Calculated properties

1. ordered GeS0.25Se0.75 (space group #6), at 2 GPa: LDA average electron effective mass 0.18 m_e
2. CoSe (space group P63/mmc): HSEsol theoretical band gap 0.00 eV
3. In4ClI3 (space group P3m1): LDA (remark: without LO-TO splitting) top zone-centre optical mode 201 cm-1
4. HfWVC3 (space group P3m1): r²SCAN theoretical band gap 0.00 eV
5. SnSSe, 2D form: HSE03 theoretical smallest direct gap 1.986 eV
6. WHfCN (space group #160): PBEsol theoretical band gap 0.00 eV
7. Ru11Pt (space group #25): SevenNet-l3i5 (machine-learned potential) atomic volume 14.1 Å3/atom
8. MoPtNiAl3 (space group Amm2), -2.4% uniaxial strain along [100]: r²SCAN D(E) averaged from about 0.2 eV below to about 0.2 eV above EF 0.622 states/eV per atom, elastic strain energy 3.021 meV atom⁻¹, longitudinal stress in uniaxial tension (+) or compression (−) -2.166 GPa
9. wüstite (FeO), biaxial ε∥ = +1.6%, (111) plane: MACE-MPA-0 (machine-learned potential) atomic volume 11.3 Å3/atom; vs measured: unstrained FeO (Fm-3m): volume 10.12 Å³/atom (298 K, diffraction)
10. Ga4NP2As (space group R3m): PET-MAD-S 1.6 (machine-learned potential) atomic volume 18.5 Å3/atom
11. ordered ZnS0.5Se0.5 (space group #115), biaxial ε∥ = -2.4%, (001) plane: PBEsol minimum optical phonon frequency ω_min at the Γ point (imaginary modes negative) 76.25 cm-1, average high-frequency dielectric constant 6.720
12. Fe3PdPtNi (space group P3m1): PBE D(E) averaged from about 0.2 eV below to about 0.2 eV above EF 0.567 states/eV per atom, near-EF spin polarization -49.55 %, largest local spin magnetic moment μ_spin 2.803 μ_B
13. LaYAl2O6 (space group #121): LDA (remark: doubtful: it includes the strain energy of another functional's geometry) formation energy -3.69 eV/atom
14. AgSrN (space group #131): PET-MAD-S 1.6 (machine-learned potential) atomic volume 19.7 Å3/atom
15. AgAu5AlSn (space group #160): RPBE atomic volume 19.4 Å3/atom
16. AuPb4 (space group #68): r²SCAN calculated density 11.69 g cm⁻³, mean nearest-neighbour (NN) spacing 2.966 Å, a 6.971 Å, unit-cell parameter b 12.23 Å, lattice parameter c 6.836 Å, ⟨dNN⟩ (Pb site, 4-fold coordination) 3.131 Å
17. ordered W0.5Mo0.5S2, 2D form, uniaxial strain of +3% in the sheet plane, transverse to the shortest primitive vector: PBE E_vac − E_CBM 4.17 eV
18. Mn6IrPd (space group P-6m2), -1.6% uniaxial strain along [0001]: PBE atomic volume 11.7 Å3/atom
19. theta-TaN (space group #187), biaxial ε∥ = -1.2%, (0001) plane: PBEsol minimum optical phonon frequency ω_min at the Γ point (imaginary modes negative) 545.9 cm-1
20. InGa3N4 (space group Amm2): PBEsol0 theoretical smallest direct gap 2.392 eV; vs measured: In0.25Ga0.75N (alloy, wurtzite, P63mc): band gap 2.71 eV (film, spectroscopic ellipsometry)
21. ordered W0.5Mo0.5N (space group #58), biaxial ε∥ = -0.8%, (001) plane: PBE theoretical band gap 0.00 eV
22. ordered Sn0.5Ge0.25Si0.25O2 (space group #47): rigid-ion Morse (force field) VRH shear modulus G 119.2 GPa, Young's modulus (Voigt–Reuss–Hill average) 308.6 GPa, Hill-averaged Poisson ratio 0.295, polycrystalline P-wave velocity 8.137 km s⁻¹, polycrystalline transverse sound velocity 4.388 km s⁻¹, θD from elastic constants 667.6 K
23. α-PbO2-type GeO2 (space group Pbcn): PBEsol VRH shear modulus G 133.3 GPa, Young's modulus (Voigt–Reuss–Hill average) 337.6 GPa, Hill-averaged Poisson ratio 0.266, polycrystalline P-wave velocity 8.163 km s⁻¹, polycrystalline transverse sound velocity 4.610 km s⁻¹; vs measured: GeO2 (amorphous): Young's modulus 43 GPa, longitudinal speed of sound 3510 m/s; GeO2 (amorphous, vitreous): Poisson's ratio 0.197 (298 K); GeO2 (rutile structure, P42/mnm): shear modulus 150.8 GPa (298 K, isotropic average); GeO2 (rutile, P42/mnm): transverse speed of sound 4.9 km/s (298 K)
24. ordered Ga0.75Al0.25P0.75As0.25 (space group #160), biaxial ε∥ = +3%, (0001) plane: GFN1-xTB (tight binding) elastic strain energy 16.96 meV atom⁻¹, ⟨σ∥⟩ (tension positive) 3.856 GPa
25. Bi2RuFeO6 (space group #146), biaxial ε∥ = +1%, (0001) plane: PBEsol magnetization M 0.39 Bohr magnetons per atom
26. rutile HfO2: PBE atomic volume 12.7 Å3/atom; vs measured: HfO2 (P21/c): volume 11.53 Å³/atom (diffraction)
27. SnSi2O6 (space group C222), +3% biaxial strain in the (100) plane, other dimensions held: PBE (remark: doubtful) reciprocal of the direction-averaged inverse hole effective mass 2.350 m_e
28. InYN2 (space group #160): PET-MAD-S 1.6+D3(BJ) (machine-learned potential) K0 121 GPa
29. TaRu (space group #166): LAK D(E) averaged from about 0.2 eV below to about 0.2 eV above EF 1.062 states/eV per atom, mean magnitude of the group velocity on the Fermi surface 4.244 10⁵ m/s
30. SnCdO2 (space group P4mm), on the lattice of SnMgO2: r2SCAN+D3(BJ) theoretical smallest direct gap 1.235 eV
31. TaW3Se8 (space group Pmm2), +3% biaxial strain in the (010) plane: PBE+D3(BJ) a 3.416 Å, unit-cell parameter b 12.55 Å, lattice parameter c 5.925 Å, calculated density 8.915 g cm⁻³, mean nearest-neighbour (NN) spacing 2.564 Å, d_min(Se–first shell) 2.558 Å
32. Ba2FeNbO6 (space group Fm-3m): SCAN magnetization M 0.50 Bohr magnetons per atom